Computed values

- SnSrS$_{3}$ (space group R$\bar{3}$c), at the lattice parameters of BaSnS$_{3}$: DFT-r2SCAN (remark: without LO-TO splitting) highest optical phonon frequency at Γ 317 1/cm
- PtNi3O6 (space group R3), +3% biaxial strain in the (0001) plane: LDA+U maximum spin magnetic moment on a single atom 1.642 μ_B
- Zn2InAl2 (space group I4/mmm): DFT-HSE06 N(E) within ~0.2 eV of E$_{F}$ 0.247 states/eV per atom
- CuNiSb$_{2}$ (space group P$\bar{3}$m1): SCAN+rVV10 average volume per atom 17.8 Å^3/atom; vs observed: volume 18.26 Å³/atom (diffraction)
- BiSbAlS$_{4}$Br (space group Cm): r2SCAN+D3(BJ) min. optical phonon freq. at Γ (imag. as negative) 50.92 1/cm
- Cr3Ru (space group Immm): optPBE-vdW average volume per atom 12.3 Å^3/atom
- scheelite LuNbO4 (space group I41/a), +0.5% biaxial strain in the (001) plane: DFT-r2SCAN (001) out-of-plane strain -0.321 %
- PtTa$_{7}$ (space group I4/mmm), uniaxial [100] strain of -0.5%: WC N(E) within ~0.2 eV of E$_{F}$ 0.705 states/eV per atom